Measurements on SrSO4 (Pnma) find a volume of 12.83 Å³/atom (diffraction). With r2SCAN+rVV10, we obtain for barite-type strontium sulfate a mean atomic volume of 13 A^3/atom.